Simulation summary

Calculations on rock-salt BaSe in Fm-3m with r2SCAN yield a B0 of 39 GPa. In experiments on BaSe (Fm-3m), the bulk modulus is 39.6 GPa (298 K, isothermal).

With r2SCAN+rVV10, we obtain for Cs2 F6 Na1 Sb1 in P4/nmm, tetragonal a B0 of 28 GPa.

With PBE+U, we obtain for F3 Li1 Ni1 in R3c, rhombohedral (remark: without LO-TO splitting) an ω_max(Γ) of 476 cm^-1.

With r2SCAN, we obtain for Nb3 O10 Pm2 in I4/mmm, tetragonal a mean atomic volume of 12.4 Å³ per atom.

Calculations on Cu1 Rb2 S4 Ta1 in Fddd, orthorhombic with PBE yield a magnetic moment per atom of 0.00 μB/atom.

With r2SCAN, we obtain for anti-Ruddlesden–Popper Ca4As2O a crystallographic density Dx of 3.42 g/cm³, a formation energy ΔEcp relative to the most competing phases of -69 meV/atom and a cohesive energy of the solid of 4.37 eV/atom.

Calculations on Au1 Cs1 K1 Sn1 in I-42m, tetragonal with r2SCAN yield a mean atomic volume of 48.3 Å³ per atom.

With r2SCAN, we obtain for Ga1 La1 Pd2 in Cmcm, orthorhombic a formation energy from the elements of -0.84 eV/atom.

With r2SCAN, we obtain for Cr1 S3 Sc1 in R-3, rhombohedral a crystallographic density Dx of 3.36 g/cm³, a formation energy ΔEcp relative to the most competing phases of 74 meV/atom and a cohesive energy of the solid of 4.82 eV/atom.

Calculations on Co2 Cs1 La1 O6 in Fm-3m, cubic with r2SCAN yield a crystallographic density Dx of 6.82 g/cm³, a formation energy ΔEcp relative to the most competing phases of 356 meV/atom, a cohesive energy of the solid of 4.70 eV/atom and a DOS at the Fermi level of 0.49 per eV per atom.

Calculations on Br4 S1 Sn1 Tl4 in Pm, monoclinic with r2SCAN+rVV10 yield a crystallographic density Dx of 7.16 g/cm³, a formation energy ΔEcp relative to the most competing phases of 77 meV/atom and a cohesive energy of the solid of 2.98 eV/atom.

With r2SCANh, we obtain for NaSnN in P63mc a mean atomic volume of 17.3 Å³ per atom. As measured, NaSnN (P63mc) has a volume of 17.44 Å³/atom (220 K, diffraction).